Computed values

Ga4Se3S (P63mc) was studied in MACE-MPA-0+D3(BJ) (machine-learned potential), where its arithmetic mean of the Voigt and Reuss shear moduli equals 21.26 GPa, its isotropic Young's modulus in the Voigt–Reuss–Hill (VRH) scheme equals 53.29 GPa, its C11 equals 96.16 GPa, its C12 equals 29.85 GPa, its C13 equals 11.95 GPa and its C33 equals 48.62 GPa.
Within GGA-PBEsol, orthorhombic Br4CdNa2 (Cmmm) (uniaxial strain ε = -1.5% along [001]) (remark: doubtful) is found to have an orientationally averaged effective hole mass (harmonic average) of 1.579 m_0.
CaReF6 (R-3) (-2.4% uniaxial strain along [0001]) was studied in B1WC (remark: doubtful: the cell may not be fully relaxed), where its theoretical band gap equals 3.53 eV.
Within DFT-LDA, tetragonal Hf2O (P42/mnm) is found to have a DOS near EF (about ±0.2 eV) of 0.417 states/eV per atom.
tetragonal GeMnSm (P4/nmm) (using the SmMnSi cell parameters) was studied in PBEsol+DMFT, where its maximum long-time d-shell magnetic moment in the paramagnetic phase equals 2.329 μB and its largest instantaneous d-shell magnetic moment equals 2.873 μB.
rhombohedral Ag3NbS3Te (R3m) (using the Ag3VS3Te cell parameters) was studied in HSE12s, where its theoretical band gap equals 2.26 eV.
Experimentally, FePt (P4/mmm) has a net moment of 1.7 μB/atom. Within r²SCAN, fct FePt is found to have a magnetic moment per atom of 1.76 μB per atom.
rhombohedral CdIn2O4 (R3m) (using the CdGa2O4 cell parameters) was studied in HSE, where its average nearest-neighbor distance ⟨dNN⟩ equals 2.024 Å and its first-shell ⟨d⟩ at the In site equals 2.056 Å.
Within r²SCAN, rhombohedral Mo3Si2W3 (R32) (-1% (0001) biaxial strain) is found to have an elastic strain energy of 4.440 meV/atom and a mean in-plane stress (negative in compression) of -4.900 GPa.
Within GGA-PBEsol, tetragonal InNbZn2 (P4/mmm) (using the NbZn2Al cell parameters) is found to have a C13 of 127.8 GPa, a C33 of 290.7 GPa, a C44 of 109.3 GPa, an isotropic Poisson ratio (VRH) of 0.278, a longitudinal wave velocity of the polycrystalline aggregate of 5.960 km s⁻¹ and a transverse elastic wave velocity in the polycrystal of 3.304 km s⁻¹.
Within DSH, Pb2CdBr6 (P-31m) (-1% uniaxial strain along [11-20]) is found to have a theoretical lowest direct bandgap of 4.387 eV.
tetragonal CaO6SrV2 (I-42m) (under 4 GPa) was studied in PBEsol+U, where its DOS near EF (about ±0.2 eV) equals 0.329 states/eV per atom.
PtSe2O6F2 (P-3) was studied in DFT-LDA (remark: doubtful: it relaxed to a cell whose proportions differ from the given one's by over 8%), where its heat of formation equals -0.69 eV atom⁻¹.
ScHfIn (P4/nmm) was studied in GGA-PBEsol, where its average volume per atom equals 22.8 Å³ per atom.
rhombohedral Ag7Cu (R-3m) (-1% (0001) biaxial strain) was studied in GGA-PBEsol (remark: doubtful), where its elastic strain energy equals 2.203 meV/atom.
Within GFN1-xTB (tight binding), monoclinic B3InN4 (Cm) (remark: doubtful: it relaxed to a cell whose proportions differ from the given one's by over 8%) is found to have an arithmetic mean of the Voigt and Reuss shear moduli of 41.09 GPa, an isotropic Young's modulus in the Voigt–Reuss–Hill (VRH) scheme of 106.3 GPa, an isotropic Poisson ratio (VRH) of 0.293, a longitudinal wave velocity of the polycrystalline aggregate of 6.332 km s⁻¹, a transverse elastic wave velocity in the polycrystal of 3.425 km s⁻¹ and an elastic-constant Debye temperature TD of 496.4 K.